Computed values

Al2Cu3Te5 (space group Cmc21); r2SCAN; V/N: 26.9 Å^3/atom
AlF4SSc (space group P4/mmm); r2SCAN; V/N: 14.2 Å^3/atom
CaO6Pb2Sr (space group Pmn21); r2SCAN; V/N: 14.2 Å^3/atom
aluminum oxide (space group C2/c); r2SCAN; V/N: 9.3 Å^3/atom; vs experiment: Al2O3 (R-3c): volume 8.50 Å³/atom (diffraction)